Simulation summary

RbPt2S3 [R-3m]
functional: the RPA on the volume (on PBEsol's orbitals)
V0 (RPA): 23.95 Å^3/atom

Zr3Ti3P2S4 [P3m1]
functional: DFT-r2SCAN
ρ: 5.01 g/cm3
atomisation energy per atom: 5.71 eV atom⁻¹
electronic density of states at the Fermi level N(EF): 0.571 per eV per atom

NaSr2TcO6 [P21/c]
functional: DFT-r2SCAN
ρ: 4.87 g/cm3
energy above the convex hull of competing phases: -41 meV atom⁻¹
atomisation energy per atom: 5.13 eV atom⁻¹

GdPt3 [Pm-3m]
functional: DFT-r2SCAN
formation energy per atom: -1.00 eV atom⁻¹

gamma-Ca3(PO4)2
functional: DFT-r2SCAN
formation energy per atom: -3.12 eV atom⁻¹
expt.: Ca3(PO4)2 (phase not stated): formation enthalpy = -4116 kJ/mol, or -3.281 eV/atom (298 K)

BaP3 [C2/m]
functional: r2SCAN+rVV10
formation energy per atom: -0.82 eV atom⁻¹

MnThF6 [Pmn21]
functional: r2SCAN+U
largest local moment: 4.29 μ_B
magnetic polarization J: 0.00 T
energy change from FM to the most stable non-FM ordering: -5 meV per magnetic atom

Ca2BeSc2N4 [I4/mmm]
functional: DFT-HSE06
theoretical Eg: 1.34 eV

double perovskite Nd2NiRuO6
functional: DFT-r2SCAN
remark: 4f moments left out
net spin moment: 0.00 Bohr magnetons per atom

FrRbHfF6 [P3m1]
functional: DFT-r2SCAN
r2SCAN-calculated ε_inf: 2.21

BaMn(CO3)F2 [P63/m]
functional: r2SCAN+U
mean atomic volume: 12.9 Å^3/atom
expt.: volume = 12.95 Å³/atom (diffraction)

BaZrF6 [Cmme]
functional: r2SCAN+rVV10
ρ: 4.86 g/cm3
energy above the convex hull of competing phases: 16 meV atom⁻¹
atomisation energy per atom: 5.90 eV atom⁻¹

LiAlTe2 [Pna21]
functional: DFT-r2SCAN
formation energy per atom: -0.85 eV atom⁻¹

NaBr·H2O [Pmma]
functional: r2SCAN+rVV10
theoretical Eg: 4.88 eV

ThIn [Pm-3m]
functional: DFT-r2SCAN
net spin moment: 0.33 Bohr magnetons per atom

NaMn2CrO6 [C2/c]
functional: DFT-PBEsol
mean atomic volume: 11.8 Å^3/atom

B-type Gd2O3
functional: DFT-r2SCAN
remark: the magnetic order is undecided
net spin moment: 0.00 Bohr magnetons per atom

Rb7I5 [R3m]
functional: DFT-HSE06
theoretical direct band gap: 0.47 eV

CsY(CN2)2 [R-3m]
functional: r2SCAN+rVV10
net spin moment: 0.00 Bohr magnetons per atom

K5Tl3Gd2O10 [R-3m]
functional: DFT-r2SCAN
net spin moment: 0.00 Bohr magnetons per atom

K3NaS2 [Ibam]
functional: DFT-r2SCAN
r2SCAN-calculated ε_inf: 3.01

CoThN [P4/nmm]
functional: DFT-r2SCAN
largest local moment: 1.82 μ_B
magnetic polarization J: 0.00 T
spin polarization ratio at the Fermi energy (absolute value): 0.0 %
energy change from FM to the most stable non-FM ordering: -5 meV per magnetic atom

KMnF4 [C2/c]
functional: a learned potential, which relaxed it where DFT didn't
MLFF-relaxed volume: 14.96 Å^3/atom
formation energy (MLIP relaxation, no DFT): -2.885 eV atom⁻¹
energy above the convex hull after relaxation with a machine-learned potential alone: 49 meV atom⁻¹

BaReF6 [R-3]
functional: DFT-r2SCAN
mean atomic volume: 14.4 Å^3/atom